Calculated properties

DFT (r2SCAN) gives Mg3Pd4Pb in #229 a volumetric mass density of 8.74 g/cc, a decomposition energy (negative if stable) of 24 meV per atom, an E_coh of 3.63 eV per atom and a total density of states (TDOS) at EF of 0.34 per eV per atom.

DFT (r2SCAN) predicts that YbPd3H in Pm-3m has a mean atomic volume of 13.9 A^3/atom.

DFT (r2SCAN) predicts that Fe2VAl in #225 has a volumetric mass density of 6.96 g/cc, a decomposition energy (negative if stable) of -49 meV per atom and an E_coh of 4.66 eV per atom.

Boltzmann equation in r2SCAN+rVV10 predicts that CsAgZnTe2 in #67 has a mode-averaged phonon linewidth normalized by frequency at 300 K in r2SCAN with van der Waals corrections of 14.9 %.

In experiments on HgO (Pnma), the band gap is 1.9 eV (powder). hybrid DFT (HSE06) predicts that montroydite (mercury oxide) in #62 has a calculated direct band gap of 2.96 eV and a calculated band gap including spin-orbit coupling of 2.52 eV.

r2SCAN+rVV10 predicts that Na4In2PbSn in Pmmm has a mean atomic volume of 25.9 A^3/atom.

DFT (PBEsol) gives Sr2LaN2 in #166 a volumetric mass density of 4.69 g/cc and a total density of states (TDOS) at EF of 0.20 per eV per atom.

r2SCAN+rVV10 predicts that ScTh2Te4 in C2/m has a magnetic moment per atom of 0.13 μ_B/atom.